First-principles data

Formula & Symmetry & System & Method & Remark & Result & observed \\
\hline
hexagonal Sr$_2$Au$_2$PAs & No. 187 & (11$\bar{2}$0)-oriented surface, 11.0 Å slab & DFT-PBEsol & doubtful: the gap is so narrow that the bands may be crossed or inverted & theoretical bandgap energy 0.06 eV & - \\
cubic Mg$_6$Si$_2$N & No. 225 & (111)-oriented surface, 14.6 Å slab & DFT-r2SCAN & - & mean nearest-neighbor separation 2.276 Å; geometric slab thickness excluding atomic radii 12.32 Å; minimum distance between any two atoms 2.059 Å & - \\
tetragonal copper selenophosphate & No. 121 & phosphorus-site antimony, site fraction 1/5 & DFT-HSE06 & - & theoretical max. energy gap near E$_F$ 0.738 eV; theoretical HOMO-LUMO energy gap ΔE$_{HL}$ 0.738 eV & Cu3PSe4 (Pmn21): optical gap 1.4 eV (at room temperature, by diffuse reflectance, on a powder) \\
Mg2Cd3Te5 & Imm2 & (100) surface, 6.9 Å film & TM & doubtful: it includes the strain energy of another functional's geometry & surface energy 0.36 J m-2 & - \\